Calculated properties

At the DFT-PBEsol level, CaZn$_{2}$PBr$_{3}$ [Pm] shows a computed band gap of 1.63 eV.
At the DFT-r2SCAN level, Ca$_{2}$LaNbO$_{6}$ [I4/m] shows a volume of 14.5 Å³ per atom.
According to HSE03, Ca$_{2}$ZrTiN$_{4}$ [P4mm] has a computed band gap of 1.93 eV.
At the DFT-r2SCAN level, rock-salt SnTe (ε_[110] = +1%, uniaxial) shows an energy relative to the unstrained cell of 0.572 meV/atom and a uniaxial stress, positive in tension of 0.566 GPa.
At the DFT-r2SCAN level, CuCdGaS$_{3}$ [Cm] (ε$_{biax}$ = +1.5% in the (001) plane) shows a lattice constant a of 13.05 Å, a lattice constant b of 3.906 Å, a lattice constant c of 5.457 Å, a density of 4.520 g/cm³, a mean distance to the nearest neighbour of 2.323 Å and a shortest distance from Ga to its first shell of neighbours of 2.249 Å.
According to HISS, Ti$_{2}$WB$_{6}$ [R$\bar{3}$m] has a density of states within about 0.2 eV of the Fermi level of 0.195 states/eV per atom.
According to HSE06+D3, CuC$_{4}$N$_{3}$ [Ima2] has a density of 2.166 g/cm³, a mean distance to the nearest neighbour of 1.280 Å, a lattice constant a of 7.753 Å, a lattice constant b of 10.76 Å, a lattice constant c of 5.647 Å and a mean distance from the Cu site to its 3 nearest neighbours of 1.912 Å.
At the DFT-PBEsol level, Bi2Ti4O11 [C2/m] (+1% uniaxial strain along [010]) shows a volume of 12.1 Å³ per atom. Experimentally, unstrained Bi2Ti4O11 (C2/m) has a volume of 12.24 Å³/atom (diffraction).
At the PET-OMAD-S (machine-learned potential) level, SrAgTeCl [P4/nmm] shows a formation energy of -1.39 eV per atom.
According to DFT-PBEsol, VC [Cmcm] (in the VB lattice) has a density of states within about 0.2 eV of the Fermi level of 0.760 states/eV per atom, a mean Fermi velocity of 3.721 10⁵ m/s, a Drude plasma energy (mean over directions) of 6.301 eV and a resistivity times mean free path, ρλ (mean over directions) of 5.631 10⁻¹⁶ Ω m².
At the DFT-r2SCAN level, Li2ZrSe3 [C2/m] shows a volume of 20.7 Å³ per atom.
At the MGGAC level, Cs$_{2}$AgI [P4/mmm] shows a hole mass (harmonic mean over directions) of 0.364 m_e.
At the r2SCAN+rVV10+SOC level, InGa$_{4}$P$_{2}$As$_{3}$ [R3m] (ε$_{biax}$ = +2.4% in the (0001) plane) shows a volume of 23.4 Å³ per atom.
According to HSE06+D3, MgTe [P4/nmm] has a lattice constant a of 4.734 Å, a density of 4.046 g/cm³ and a mean distance to the nearest neighbour of 2.820 Å. Experiment gives MgTe (wurtzite, P63mc) a density of 3.85 g/cm³.
According to DFT-PBEsol, Ta$_{3}$Al$_{2}$Si$_{4}$ [C2] (remark: without LO-TO splitting) has a highest zone-center phonon of 398 cm⁻¹.
According to PET-OMAD-S (machine-learned potential), InAl$_{4}$Sb$_{5}$ [Imm2] (ε$_{biax}$ = +1.5% in the (001) plane) has a volume of 30.5 Å³ per atom.
At the DFT (LDA) level, Cu$_{2}$Zn$_{4}$GeSi [P$\bar{6}$m2] (remark: doubtful: it includes the strain energy of another functional's geometry) shows a formation energy of 0.11 eV per atom.
According to r2SCAN+SOC, VAu [Cmmm] has a density of states within about 0.2 eV of the Fermi level of 1.042 states/eV per atom and a mean Fermi velocity of 2.535 10⁵ m/s.
According to DFT-PBEsol, Na$_{3}$LiH$_{4}$ [Pm$\bar{3}$m] has a mean electronic relative permittivity of 3.422, a long-wavelength refractive index (mean over directions) of 1.850 and a birefringence (extraordinary less ordinary index) of 0.000.
According to DFT-HSE06, Zr3AgZn2 [P4/mmm] has a computed band gap of 0.00 eV.
According to GW (G₀W₀@PBE), In3BP3Sb [Amm2] has a computed band gap of 0.72 eV.
According to DFT-r2SCAN, SrAl$_{2}$O$_{4}$ [C2] has a lowest optical phonon at the zone centre (negative if imaginary) of 72.17 cm⁻¹, a mean electronic relative permittivity of 2.752 and a long-wavelength refractive index (mean over directions) of 1.659. Measurements on SrAl2O4 (P21) find a refractive index of 1.649 (at 589 nm, least principal value).
At the DFT-r2SCAN level, Ba$_{3}$Y$_{2}$S$_{6}$ [I4/mmm] shows a hole mass (harmonic mean over directions) of 0.714 m_e.
At the DFT-HSE06 level, Co5In3 [Im-3m] shows a magnetic moment of 1.16 μB per atom.
At the AM05 level, wurtzite-kesterite Cu$_{2}$ZnSiS$_{4}$ (ε$_{biax}$ = +1.5% in the (001) plane) shows a computed band gap of 1.61 eV. Experimentally, unstrained Cu2ZnSiS4 (orthorhombic, wurtzite-derived, Pmn21) has a band gap of 3.25 eV.
According to DFT-PBEsol, ZnHgSe$_{2}$ [Cmmm] has a volume of 26.8 Å³ per atom.
At the optPBE-vdW level, K2PdS3 [C2/m] shows a formation energy of -0.76 eV per atom.
According to DFT-HSE06, BaCaZn$_{2}$Ge$_{2}$ [P$\bar{3}$m1] (in the BaCaZn$_{2}$Sn$_{2}$ lattice) has a density of states within about 0.2 eV of the Fermi level of 0.055 states/eV per atom.
According to DFT-PBEsol, Sn$_{3}$GeO$_{8}$ [P$\bar{4}$m2] (under 10 GPa) has a static dielectric constant of 11.8.
At the PET-MAD-S 1.6 (machine-learned potential) level, Zn$_{2}$C [P$\bar{3}$m1] shows a lowest optical phonon at the zone centre (negative if imaginary) of 170.1 cm⁻¹.
According to r2SCAN+D3(BJ), In3Ga2P2Sb3 [C2] (+0.8% biaxial strain in the (010) plane) has an energy relative to the unstrained cell of 0.959 meV/atom and a mean in-plane stress, positive in tension of 0.676 GPa.
At the rVV10 level, Na2ScO6Br [R-3] shows an elastic Debye temperature of 611.5 K.